CuBTeSe (Cc)
functional: GGA-PBEsol
V/N: 19 Å3/atom

HgCaO2 (R-3m)
functional: PET-OMAD-S (machine-learned potential)
V/N: 17 Å3/atom

V3Te (Pm-3n)
functional: GGA-PBEsol
V/N: 14 Å3/atom

CuPd4 (Fmmm)
functional: BEEF-vdW
V/N: 15 Å3/atom

cobalt(II) sulfide (P4/nmm)
functional: HSE06+D3(BJ)
remark: doubtful: it relaxed to a cell whose proportions differ from the given one's by over 8%
V/N: 15 Å3/atom
measured: CoS (P63/mmc): volume 12.66 Å³/atom (diffraction)

ZnSnP2 (P-4m2)
functional: GGA-PBEsol
V/N: 22 Å3/atom

WPbBaO6 (P312), 6 GPa
functional: r²SCAN
V/N: 15 Å3/atom

Mg2GeO4 (Fd-3m), +1.2% uniaxial strain along [001]
functional: r²SCAN
V/N: 10 Å3/atom
measured: unstrained Mg2GeO4 (Fd-3m): volume 10.01 Å³/atom (diffraction)